[DFT-PBE] SrAgBi (P6₃/mmc): V/N = 31.0 Å3/atom [observed: volume 29.10 Å³/atom (diffraction)]
[DFT-PBEsol] MnFeCoNi₉ (Amm2): V/N = 10.6 Å3/atom
[DFT-PBE] Sc₂O₂Se (I4/mmm): V/N = 15.0 Å3/atom
[r2SCAN+rVV10] SnSiC2 (P-6m2): V/N = 17.0 Å3/atom
[DFT-PBE] Y2Fe5Ni5 (Amm2), +1% biaxial strain in the (001) plane: V/N = 14.3 Å3/atom
[DFT-PBEsol] InBa₂NbO₆ (P4/mmm), at 3 GPa: V/N = 14.0 Å3/atom
[DFT-PBEsol] α-Sn (Fd-3m), -1.5% biaxial strain in the (001) plane: V/N = 34.5 Å3/atom [observed: unstrained Sn (Fd-3m): volume 34.19 Å³/atom (diffraction)]
[DFT-r2SCAN] As₂GaAlN₄ (P3m1): V/N = 14.7 Å3/atom
[DFT-PBE] InGaAl₂N₄ (P3m1): V/N = 12.2 Å3/atom
[PET-OMat-S (machine-learned potential)] LiLaRu2O6 (P4/mmm), at 5 GPa: V/N = 11.8 Å3/atom
[PET-OMat-S (machine-learned potential)] InGaSTe (Fmmm), at 4 GPa: V/N = 24.7 Å3/atom
[GFN1-xTB (tight binding)] vanadium(III) nitride (VN) (P4/nmm) (remark: doubtful): V/N = 8.3 Å3/atom [observed: VN (Fm-3m): volume 8.79 Å³/atom (diffraction)]
[DFT-PBEsol] Ag₃Cu₂NiSn₂ (R3m), at 8 GPa: V/N = 15.0 Å3/atom
[DFT-PBEsol] Ag₂TaNbO₆ (C2): V/N = 16.0 Å3/atom
[DFT-PBE] PbTiO₂Te (I4mm): V/N = 18.3 Å3/atom
[DFT-PBEsol] cubic perovskite potassium metatantalate, at 4 GPa: V/N = 12.4 Å3/atom [observed: KTaO3 (Pm-3m) at ambient pressure: volume 12.69 Å³/atom (298 K, diffraction)]